At the DD-r²SCANH level, C20H14F4O4 [P-1, No. 2] (at 0.5 GPa) shows a calculated smallest direct gap of 4.926 eV.

According to r2SCAN meta-GGA, O3-type sodium ferrite (remark: not the ground state) has a formation energy of -1.77 eV/atom. Experimentally, it has a formation enthalpy of -698 kJ/mol (trigonal, 298 K).

At the HSE06 hybrid DFT level, Hf4TiV [Amm2, No. 38] shows a density of states within about 0.2 eV of the Fermi level of 0.714 states/eV per atom, a spin polarisation near the Fermi level of 1.63 % and a largest spin moment on one atom of 2.462 μB.

According to HSE06 hybrid DFT, Mn3Ge [Pm-3n, No. 223] has a density of states within about 0.2 eV of the Fermi level of 0.456 states/eV per atom, a spin polarisation near the Fermi level of 22.87 % and a largest spin moment on one atom of 4.135 μB. As measured, Mn3Ge (hexagonal, P63/mmc) has an ordered moment of 2 μB (for Mn, neutron diffraction).

According to r2SCAN meta-GGA, V4TiC5 [R-3m, No. 166] (+2% biaxial strain in the (0001) plane) has a density of states within about 0.2 eV of the Fermi level of 0.394 states/eV per atom, an energy relative to the unstrained cell of 14.84 meV/atom and a mean in-plane stress, positive in tension of 12.58 GPa.

At the HSE06 hybrid DFT level, zinc tin arsenide [Amm2, No. 38] (remark: doubtful: it includes the strain energy of another functional's geometry) shows an energy relative to the I-42d order of 49.37 meV/atom.

At the SevenNet-l3i5 (machine-learned potential) level, Sc3RuCo2Ga3 [P-62m, No. 189] shows a shear modulus (Hill average) of 22.48 GPa, a Young's modulus (Hill average) of 63.80 GPa, an elastic constant C11 of 178.8 GPa, an elastic constant C12 of 147.8 GPa, an elastic constant C13 of 100.3 GPa and an elastic constant C33 of 150.9 GPa.

At the r2SCAN meta-GGA level, RbBe4As3 [P4/mmm] (on the lattice of CsBe4As3) shows a bulk modulus of 40 GPa.

According to DFT (PBEsol), ZnIn4P4S [R3m, No. 160] has an electron effective mass of 0.06 m_e.

According to PET-MAD-S 1.6 (machine-learned potential), Cd2Pd6B [Fm-3m, No. 225] has a longitudinal speed of sound in a polycrystal of 4.473 km/s, a transverse speed of sound in a polycrystal of 2.205 km/s and an elastic Debye temperature of 298.8 K.

At the HSE06 hybrid DFT level, CoC4N2H4Br2 [Cmmm, No. 65] shows a magnetic moment of 0.23 μB/atom.

At the r2SCAN meta-GGA level, Sc5PAs4 [Immm, No. 71] shows a formation energy of -1.63 eV/atom.

According to r2SCAN meta-GGA, Ba3HfSnO7 [I4mm] has a volume of 15.6 Å³/atom.

At the HSE06 hybrid DFT level, Mo2O2ICl7 [P1, No. 1] shows a calculated smallest direct gap of 1.260 eV.

According to CHGNet 0.3.0 (machine-learned potential), orthorhombic indium tungstate has a volume of 19.8 Å³/atom. When In2W3O12 (Pbcn) is measured, the volume is 18.38 Å³/atom (diffraction).

At the GFN1-xTB (tight binding) level, Pb4STe3 [P4/mmm, No. 123] (+1% uniaxial strain along [001]) shows a volume of 28.9 Å³/atom.

At the MGGAC level, AuPTe [Cm, No. 8] (+1.2% uniaxial strain along [010]) (remark: doubtful) shows a mean Fermi velocity of 6.732 10⁵ m/s.

According to PET-OMAD-S (machine-learned potential), SnPTe3 [P-1, No. 2] has a transverse speed of sound in a polycrystal of 1.366 km/s and an elastic Debye temperature of 147.5 K.

According to HSE06 hybrid DFT, Ag2In2S3Te [C2, No. 5] has a calculated smallest direct gap of 1.359 eV and a hole mass (harmonic mean over directions) of 0.364 m_e.

According to r2SCAN meta-GGA, ScAl6GaN8 [P3m1, No. 156] (+3.6% uniaxial strain along [0001]) has a median energy of the optical transitions of 8.499 eV, an energy relative to the unstrained cell of 14.05 meV/atom and a uniaxial stress, positive in tension of 11.78 GPa.

According to RPA@r²SCAN, CClN [I4mm, No. 107] has a formation energy of 0.38 eV/atom.

According to HSE06 hybrid DFT, Cs3RbOI2 [Immm, No. 71] (-1% biaxial strain in the (001) plane) has a calculated smallest direct gap of 1.948 eV, an energy relative to the unstrained cell of 0.712 meV/atom and a mean in-plane stress, positive in tension of -0.234 GPa.

At the LAK level, MgPt2Al [P4/mmm] (-0.5% uniaxial strain along [001]) shows a density of states within about 0.2 eV of the Fermi level of 0.270 states/eV per atom and a mean Fermi velocity of 7.628 10⁵ m/s.

At the r²SCAN+D3(BJ) level, AgNCO [P21/m] shows a shortest distance from C to its first shell of neighbours of 1.194 Å and a longest distance from C to its first shell of neighbours of 1.200 Å.

At the PET-MAD-S 1.6 (machine-learned potential) level, In2Ga2N3As [Pm, No. 6] shows a bulk modulus of 85 GPa.

According to DFT (PBEsol), Zr2CrAg [P4/mmm] has a volume of 18.0 Å³/atom.

According to r2SCAN meta-GGA, Mn3N2 [I4/mmm] (remark: not the ground state) has a magnetic moment of 1.77 μB/atom.

According to DFT (PBEsol), BeHgZn2Se4 [R3m, No. 160] (+3% uniaxial strain along [0001], other dimensions held) has a calculated band gap of 0.16 eV.

At the HSE06 hybrid DFT level, AuBiTe [C2/c, No. 15] (+0.8% biaxial strain in the (001) plane) shows a calculated smallest direct gap of 0.834 eV, an energy relative to the unstrained cell of 0.680 meV/atom and a mean in-plane stress, positive in tension of 0.506 GPa.

At the HSE12 level, Al6Si5 [R-3c] shows a calculated smallest direct gap of 1.491 eV.

According to WC, rhombohedral potassium niobate [R3m, No. 160] (-4.5% biaxial strain in the (11-20) plane, other dimensions held) has an energy relative to the unstrained cell of 72.72 meV/atom and a mean in-plane stress, positive in tension of -23.52 GPa.

According to vdW-DF2, Li2HgSiSe4 [I-42m, No. 121] has a bulk modulus of 31 GPa.